Computed values

- PtPb4 in Ccce, (001) surface, 13.4 Å film: optB88-vdW electronic density of states near the Fermi level (within about 0.2 eV) 0.556 states/eV per atom
- rutile TiO2 in No. 136, (110) surface, 13.1 Å film: TPSS ionization potential (IP) 7.41 eV; vs experiment: ionisation energy = 8.2 eV ((110) face)
- Ir2MoWO10 in Cm: GGA-PBEsol atomic volume 13.0 Å³ per atom
- ordered Ba0.5Sr0.5TiO3 in No. 123: LDA atomic volume 11.8 Å³ per atom
- ordered SrZr0.5Ti0.5O3 in No. 87, (100) surface, 11.2 Å film: MACE-MPA-0 (machine-learned potential) surface energy per unit area 0.90 J/m²
- CaGe in Cmcm, (001) surface, 11.8 Å film: r²SCAN surface energy per unit area 0.73 J/m²
- ZnAgLi6 in No. 166, (10-10) surface, 5.2 Å film: GGA-PBEsol surface energy per unit area 0.60 J/m²
- NiPd2IrGe2 in No. 115, (001) surface, 6.4 Å film: GGA-PBEsol electronic density of states near the Fermi level (within about 0.2 eV) 0.713 states/eV per atom
- CoMoSi, (110) slab, about 8 Å thick (on the ordered crystal's own axes), with Pt for the outermost Co: GGA-PBE electronic density of states near the Fermi level (within about 0.2 eV) 0.539 states/eV per atom, spin polarization near the Fermi level 52.93 %, largest on-site spin moment 0.670 μ_B
- Hf2ZrSnO8 in I-42m: MACE-MPA-0 (machine-learned potential) (remark: doubtful: the cell and its end members may not have kept one structure) excess enthalpy over a mechanical mixture of I-42m Hf3ZrO8 and I-42m ZrSn3O8 -0.049 meV per atom
- ordered Ge0.5Si2Sn0.5C2 in No. 156, boron substituting for carbon (site 1 of 4), 1 in 12: GGA-PBEsol electronic density of states near the Fermi level (within about 0.4 eV) 0.078 states/eV per atom
- SnSb2Te4 in No. 166: rev-vdW-DF2 atomic volume 32.6 Å³ per atom; vs experiment: volume = 31.94 Å³/atom (diffraction)